First-principles data

* Na3VAs2Cl2 in Fmm2: DFT-PBE volume 29.6 Å³ per atom
* GaIn₂Sb₃ in I-4m2, #119: DFT-r2SCAN (remark: without LO-TO splitting) highest zone-center phonon frequency 204 cm⁻¹
* LaPb₂PS₆ in C2/m, #12: DFT-PBE density 5.343 g/cm³, mean distance to the nearest neighbour 2.459 Å, lattice constant a 11.45 Å, lattice constant b 6.895 Å, lattice constant c 7.147 Å, β of the conventional cell 121.2 °
* CuNiIr in Fmm2, #42: DFT-PBE density 13.40 g/cm³, mean distance to the nearest neighbour 2.488 Å, lattice constant a 2.671 Å, lattice constant b 4.485 Å, lattice constant c 13.02 Å, mean distance from the Ir site to its 14 nearest neighbours 2.770 Å
* Hg₃Cd₃S₅Se in P3m1, #156: Stillinger-Weber (force field) lowest optical phonon at the zone centre (negative if imaginary) 30.86 cm⁻¹
* B1 zirconium nitride: WC density of states within about 0.2 eV of the Fermi level 0.327 states/eV per atom
* Bi2S3, sheet: WC electron affinity 5.62 eV
* delafossite copper indium oxide, +2.25% biaxial strain in the (11-20) plane: PET-OMAD-S (machine-learned potential) lowest optical phonon at the zone centre (negative if imaginary) 122.2 cm⁻¹
* BiAg₂Li in Fm-3m, #225: SevenNet-l3i5 (machine-learned potential) (remark: without LO-TO splitting) highest zone-center phonon frequency 203 cm⁻¹
* CdZn4S5 in R3m: PET-MAD-S 1.6 (machine-learned potential) formation energy -0.97 eV per atom
* Fe₃Y in R-3m, #166, +1% biaxial strain in the (0001) plane: DFT-PBEsol density of states within about 0.4 eV of the Fermi level 1.039 states/eV per atom, spin polarisation near the Fermi level -11.07 %, largest spin moment on one atom 1.977 μB, energy relative to the unstrained cell 1.995 meV/atom, mean in-plane stress, positive in tension 2.186 GPa [experimental value: unstrained Fe3Y (R-3m): ordered moment 1.77 μB (polycrystal, for Fe, 2 K, mean over Fe sites)]
* PbHfSi₂O₈ in I-4m2, #119: DFT-PBE density 6.835 g/cm³, mean distance to the nearest neighbour 1.737 Å, lattice constant a 6.733 Å, lattice constant c 6.107 Å, mean distance from the Pb site to its 8 nearest neighbours 2.288 Å
* SnAuCuAg in F-43m, #216: DFT-PBE mean Fermi velocity 10.53 10⁵ m/s
* CsLiSO4 in P63: DFT-PBE static dielectric constant 6.1
* NiPdPtFe in Pmmm, #47, +2% uniaxial strain along [010]: EAM (force field) energy relative to the unstrained cell 1.441 meV/atom, uniaxial stress, positive in tension 1.747 GPa
* ReW₂Ta in F-43m, #216: PET-OMat-S (machine-learned potential) volume 16.3 Å³ per atom
* VTiO₄ in I4₁md, #109, +1.5% biaxial strain in the (001) plane: DFT-PBEsol lattice constant a 6.540 Å, lattice constant c 5.740 Å, density 4.404 g/cm³, mean distance to the nearest neighbour 1.858 Å, shortest distance from O to its first shell of neighbours 1.845 Å, longest distance from O to its first shell of neighbours 2.051 Å
* W₄VSi₁₀ in I4/mmm, #139, at 2 GPa: PET-OMat-S (machine-learned potential) volume 13.4 Å³ per atom
* LaCoCu in Pnma: DFT-PBE lattice constant a 6.930 Å, lattice constant b 3.921 Å, lattice constant c 8.112 Å
* Ti₃LaBa₂O₈ in P4/mmm, #123: MACE-MPA-0 (machine-learned potential) elastic constant C44 71.22 GPa, Poisson's ratio (Hill average) 0.275, longitudinal speed of sound in a polycrystal 6.339 km/s, transverse speed of sound in a polycrystal 3.530 km/s, elastic Debye temperature 489.5 K
* Ta3W4Ag in Pm, -0.5% uniaxial strain along [010]: DFT-PBE volume 17.0 Å³ per atom
* HfZrN in Cmmm: vdW-DF-cx volume 15.6 Å³ per atom
* ordered Mg₀.₅Zn₀.₅O in C2/m, #12: HSE06@PBE theoretical band gap 3.97 eV [experimental value: Mg0.5Zn0.5O (alloy): band gap 4.5 eV (film, metastable solid solution)]
* InBAsSb in R3m, #160: DFT-PBEsol formation energy 0.15 eV per atom
* Li₂CsSb in Fm-3m, #225: MACE-MPA-0 (machine-learned potential) volume 27.7 Å³ per atom
* AlTi₄N₃ in P6₃/mmc, #194, +3% biaxial strain in the (0001) plane: GFN1-xTB (tight binding) volume 10.6 Å³ per atom [experimental value: unstrained AlTi4N3 (P63/mmc): volume 11.33 Å³/atom (diffraction)]
* C15 HfNi2 in Fd-3m: PW91 density of states within about 0.2 eV of the Fermi level 0.647 states/eV per atom
* ZnHgCd₃S₅ in Cm, #8: Stillinger-Weber (force field) volume 23.8 Å³ per atom
* PdCoPt in I4mm, #107: DFT-PBE density 14.15 g/cm³, mean distance to the nearest neighbour 2.625 Å, lattice constant a 2.728 Å, lattice constant c 11.37 Å, mean distance from the Pt site to its 4 nearest neighbours 2.618 Å
* Al₂NiCo in P4/mmm, #123: DFT-PBE net magnetic moment 0.18 μB per atom
* MoHf₂SnS₈ in P3m1, #156, at 8 GPa: DFT (LDA) volume 17.5 Å³ per atom
* Ga₂InAl₅Sb₂As₆ in Pm, #6, +2% uniaxial strain along [010]: DFT-PBEsol mean electron effective mass 0.07 electron masses